Computed values

Calculations on InAl3P4 (R3m) (on the lattice of InAl3As4) with DFT (LDA) yield a calculated E_gap of 0.97 eV.
Experiment gives unstrained HfO2 (phase not stated) a band gap of 5.8 eV (approximate). Calculations on tetragonal HfO₂ ((001) biaxial strain, ε = -0.8%) with DFT (PBEsol) yield a calculated E_gap of 4.57 eV.
Calculations on AgPd2AuSn2 (P3m1) with DFT (LDA) yield a calculated E_gap of 0.00 eV.
With DFT (LDA), we obtain for LaBiSc2O6 (P-3m1) a calculated E_gap of 1.39 eV.
Experimentally, HgO (montroydite, Pnma) has a band gap of 1.9 eV. Calculations on hexagonal HgO with PBE0 yield a calculated E_gap of 2.98 eV.
Calculations on B₅P₃As₂ (#160) (+3% biaxial (0001) strain at constant perpendicular cell length) with PBE0 yield a calculated E_gap of 2.48 eV.
With DFT (PBE), we obtain for Ba3Ti2ZrO9 (Cmmm) (-2.4% biaxial strain in the (001) plane) a calculated E_gap of 2.05 eV.
Calculations on Ga₃AlB₂N₆ (#8) with HSE06@PBE yield a calculated E_gap of 2.82 eV.
Experiment gives unstrained CuAl0.5Ga0.5O2 (alloy, R-3m) a band gap of 2.84 eV (optical absorption). Calculations on Cu₂GaAlO₄ (#164) (fixed Cu₂InAlO₄ cell) with RPBE yield a calculated E_gap of 0.61 eV.
Calculations on Lu2Ge2O5 (P-3m1) (at 2 GPa) with PBE0@PBE yield a calculated E_gap of 2.16 eV.
With WC, we obtain for ZrTiSiGe (Pmm2) (+3% uniaxial strain along [100]) a calculated E_gap of 0.00 eV.
Calculations on calcite-type GaBO₃ (#167) with DFT (LDA) yield a calculated E_gap of 3.71 eV.
With WC, we obtain for GaAl2PAs2 (P3m1) (+2% biaxial strain in the (0001) plane, other dimensions held) a calculated E_gap of 1.09 eV.
With hybrid DFT (HSE06), we obtain for LuYSc₂O₆ (#155) a calculated E_gap of 5.19 eV.
With PBE0@PBE, we obtain for Hf₃ZrO₈ (#111) ((001) biaxial strain, ε = +1%) a calculated E_gap of 6.94 eV.
With DFT (PBEsol), we obtain for Mg3ZnO4 (Cmmm) a calculated E_gap of 3.11 eV.
In the lab, unstrained AlAs (F-43m) shows a band gap of 2.16 eV (approximate). With WC, we obtain for wurtzite AlAs (-3% biaxial (10-10) strain at constant perpendicular cell length) a calculated E_gap of 1.39 eV.
With HSE06@PBE, we obtain for In₂SeS (#160) a calculated E_gap of 0.97 eV.
As measured, SrHfO3 (cubic perovskite, Pm-3m) has a band gap of 6.1 eV. With DFT (LDA), we obtain for SrHfO3 (Cmcm) a calculated E_gap of 3.87 eV.
With revPBE, we obtain for Li₂SiO₃ (#36) a calculated E_gap of 5.47 eV.
Calculations on Pb₂BiTaO₆ (#38) with DFT (r2SCAN) yield a calculated E_gap of 1.75 eV.
With DFT (LDA), we obtain for Ba₃Al₂Si₂ (#71) (+1% biaxial (001) strain at constant perpendicular cell length) a calculated E_gap of 0.00 eV.
Calculations on Cu₁₂AlZnBi₂ (#187) (uniaxial [11-20] strain of -0.8%) with BLYP yield a calculated E_gap of 0.00 eV.
Calculations on Ge₂ZrSnO₆ (#160) ((10-10) biaxial strain, ε = +2%) with GW (G₀W₀@PBE) yield a calculated E_gap of 3.88 eV.